Calculated properties

When Li2MnMo3O8 [P63mc, #186] is calculated with PBEsol, the magnetic moment is 0.4 μB per atom.
We ran PET-OMAD-S (machine-learned potential) on GaAlN2 [P2/m] and found that its volume per atom is 9 Å³ per atom.
When ordered In0.5Ga0.5N [Cm, #8] (-0.5% strain applied along the [001] axis) is calculated with PBE+D3(BJ), the calculated band gap is 0.5 eV. Measurements on In0.5Ga0.5N (alloy, wurtzite, P63mc) find a band gap of 1.75 eV (film, 295 K, optical absorption).
We ran PET-MAD-S 1.6 (machine-learned potential) on ordered Mg0.5Zn0.5Se [Cm, #8] (ε_biax = -0.8% in the (100) plane) and found that its strain-induced change in total energy is 0.846 meV per atom and its mean in-plane normal stress in the tension-positive convention is -0.706 GPa.
We ran LDA on BN [P-6m2] and found that its volume per atom is 9 Å³ per atom. When BN (F-43m) is measured, the volume is 5.91 Å³/atom (diffraction).
We ran r2SCAN on Hf2TiMoC4 [C2/m, #12] (-1% strain applied along the [010] axis) and found that its density of states N(E) averaged over approximately EF ± 0.2 eV is 0.334 states/eV per atom, its strain-induced change in total energy is 1.767 meV per atom and its σ (uniaxial, tension positive) is -4.938 GPa.
We ran PBE on IrIn2 [Fddd, #70] and found that its calculated band gap is 0.0 eV.
When Pb3SnO4 [Pm, #6] (ε_biax = +1% in the (001) plane) is calculated with rev-vdW-DF2, the volume per atom is 19 Å³ per atom.